compound  symmetry  system  theory  computed bandgap [eV]  expt.
SnGeSi<sub>4</sub>  Cm  -  HSE06  0.89  -
A-type Y<sub>2</sub>O<sub>3</sub>  P-3m1  -  HSE06  5.75  Y2O3 (Ia-3): band gap = 5.6 eV (approximate)
TaPt3  Fm-3m  -  PBEsol+SOC  0.00  -
C<sub>2</sub>H<sub>6</sub>N<sub>10</sub>S<sub>2</sub>  P-1  -0.5% isotropic strain within the (001) plane  HSE06+D3  3.44  -
IrB  Cmcm  +1.5% isotropic strain within the (010) plane  HSE06  0.00  -
Bi<sub>2</sub>CN<sub>2</sub>O<sub>2</sub>  P-3m1  -  DD-PBE0  3.01  -
Ir<sub>4</sub>Pt<sub>5</sub>  I4/mmm  at the lattice parameters of Co<sub>4</sub>Pt<sub>5</sub>  LDA  0.00  -
pyrite-type SiN<sub>2</sub>  -  +1.2% isotropic strain within the (001) plane  HSE06  6.73  -
BaNa<sub>2</sub>GeSSe<sub>3</sub>  Cm  -  HSE06  2.79  -
Fe<sub>2</sub>CrCSn  P4/mmm  +1% isotropic strain within the (001) plane  MGGAC  0.00  -
W<sub>2</sub>B  I4/mcm  -1.5% strain applied along the [001] axis  HSE06  0.00  unstrained W2B (I4/mcm): band gap = 0 eV (a metal, no gap)
ordered W<sub>0.5</sub>Mo<sub>0.5</sub>S<sub>2</sub>  Cmm2  -  HSE06+D3(BJ)  1.53  W0.5Mo0.5S2 (alloy, P63/mmc): band gap = 1.4 eV (photoluminescence at ambient conditions)
Ga<sub>4</sub>AlB<sub>3</sub>N<sub>8</sub>  Pmm2  -  r²SCAN+D4  3.31  -
Ca<sub>3</sub>GeSe<sub>4</sub>  P4/mmm  -  HSE06  1.43  -
WPd<sub>3</sub>  Pm-3n  at the lattice parameters of WNi<sub>3</sub>  HSE06  0.00  -
ordered AlAs<sub>0.8</sub>Sb<sub>0.2</sub>  I-4  +2.25% strain along [001], no Poisson relaxation  HSE06  1.95  -
C<sub>9</sub>H<sub>6</sub>FNO<sub>3</sub>Se  P-1  -  HSE06+D3  4.01  -
Pb<sub>2</sub>SnO<sub>4</sub>  I4/mmm  at 3 GPa  mBJ  3.09  -
HfN  P-62m  -  HSE06  0.00  HfN (Fm-3m): band gap = 0 eV (a metal, no gap)
Zr<sub>2</sub>IrNi<sub>3</sub>  R-3m  -  PBEsol+DMFT  0.00  -
Y<sub>6</sub>NiGe<sub>2</sub>  P-62m  +2% isotropic strain within the (10-10) plane  vdW-DF3-opt1  0.00  -
Hg<sub>3</sub>SnSe<sub>2</sub>Br<sub>6</sub>  C2/m  -  CAM-B3LYP  4.89  -
Nb<sub>2</sub>GeSTe  P3m1  -  HSE06+D3(BJ)  0.00  -
Nb<sub>10</sub>Pb<sub>7</sub>  P-31m  ε<sub>biax</sub> = -2.4% in the (0001) plane, all other strains zero  r²SCAN-L  0.00  -